{"compound": "TbCuC2", "space_group": "Amm2", "method": "DFT-PBEsol", "mean atomic volume [Å³/atom]": 12}
{"compound": "ordered Mg0.125Cd0.875O", "space_group": "Cm", "method": "DFT-PBEsol", "mean atomic volume [Å³/atom]": 16}
{"compound": "LaY3Hf4O14", "space_group": "R-3m", "system": "-1% biaxial strain in the (0001) plane", "method": "hybrid DFT (HSE06)", "mean atomic volume [Å³/atom]": 13}
{"compound": "Ta5WRu4", "space_group": "P4/mmm", "method": "DFT (r2SCAN)", "mean atomic volume [Å³/atom]": 16}
{"compound": "Ti4AlGaC2", "space_group": "P-6m2", "method": "PET-OMat-S (machine-learned potential)", "mean atomic volume [Å³/atom]": 14}
{"compound": "BeMg2SSe2", "space_group": "Imm2", "method": "DFT-PBEsol", "mean atomic volume [Å³/atom]": 22}
{"compound": "C6H15Cl3CuN2O", "space_group": "Pna2_1", "system": "at 1.5 GPa", "measured": "C6H15Cl3CuN2O (Pna21) at ambient pressure: volume 9.76 Å³/atom (93 K, diffraction)", "method": "r2SCAN+D3(BJ)", "mean atomic volume [Å³/atom]": 9}
{"compound": "La2SiBr2", "space_group": "R-3m", "method": "optB88-vdW", "mean atomic volume [Å³/atom]": 34}